Computed values

IrO2 [P42/mnm], -1.2% biaxial strain in the (001) plane by SevenNet-0 (machine-learned potential) => volume 10.9 Å³ per atom [experiment: unstrained IrO2 (P42/mnm): volume 10.68 Å³/atom (diffraction)]
CaZn2P2 [P-3m1], -2% uniaxial strain along [0001] by PET-OMat-S (machine-learned potential) => volume 19.2 Å³ per atom [experiment: unstrained CaZn2P2 (P-3m1): volume 19.31 Å³/atom (diffraction)]